Simulation summary

Within PBE+D3(BJ), a freestanding sheet of ReWSe4 in Cm (1-layer-thick film) is found to have a formation energy of -0.2 eV per atom. Within LDA, RbAsO3 in Pm-3m is found to have a density of states within about 0.4 eV of the Fermi level of 0.327 states/eV per atom, a shear modulus (Hill average) of 121.3 GPa, a Young's modulus (Hill average) of 277.9 GPa, an elastic constant C11 of 266.4 GPa, an elastic constant C12 of 62.76 GPa and an elastic constant C44 of 136.3 GPa. A sheet of α-TiCl3 in R-3 (1 layer) was studied in PBE+D3(BJ), where its density of states within about 0.2 eV of the Fermi level equals 0.683 states/eV per atom, its spin polarisation near the Fermi level equals 99.99 % and its largest spin moment on one atom equals 0.740 μB. Sb_Sn (next to 2 Si and 2 Sn) in ordered Si0.5Ge0.125Sn0.375 in P2 (1-in-12 replacement) was studied in PBE, where its lattice constant a equals 5.923 Å, its lattice constant b equals 5.957 Å, its lattice constant c equals 5.955 Å, its mean distance from the doped site to its 4 nearest neighbours equals 2.736 Å and its change in volume per atom equals 0.150 %. A sheet of BN in P-6m2 (3 layers) was studied in rev-vdW-DF2, where its computed band gap equals 4.4 eV. Experiment gives BN (P-6m2) an optical gap of 6.15 eV (nanostructure, 1 layer, 4 K, deep-UV reflectance contrast). A freestanding sheet of MoSeTe in Pmn21 (2-layer) was studied in rVV10 (remark: doubtful), where its electron affinity equals 5.0 eV. P_Se in t-Se (1-in-27 replacement) was studied in mBJ, where its computed widest gap near the Fermi level equals 0.795 eV and its computed gap between filled and empty levels equals 0.000 eV. As measured, undoped Se (P3121) has a band gap of 1.8 eV (0 K). Within PBEsol, a (100)-oriented surface of Fe2BaPAs in I4mm (film 7.7 angstroms in thickness) (remark: doubtful) is found to have a surface energy of 1.6 J/m². HgNa2SI in P4/mmm was studied in r²SCAN (remark: doubtful: the cell and its end members may not have kept one structure), where its energy of mixing from Na3SI and Hg3SI in the Pm-3m structure equals -61.27 meV/atom. Within PBE, a (001)-oriented surface of β-WB (film 6.2 angstroms in thickness) is found to have a work function of 4.5 eV. Within PBE, a (100)-oriented surface of Fe4Cr in C2/m (film 17.2 angstroms in thickness) (remark: doubtful: it includes the strain energy of another functional's geometry) is found to have a surface energy of 2.8 J/m². Within MACE-MPA-0 (machine-learned potential), a (100)-oriented surface of cristobalite-type AlPO4 in I-4 (film 5.1 angstroms in thickness) is found to have a surface energy of 0.5 J/m².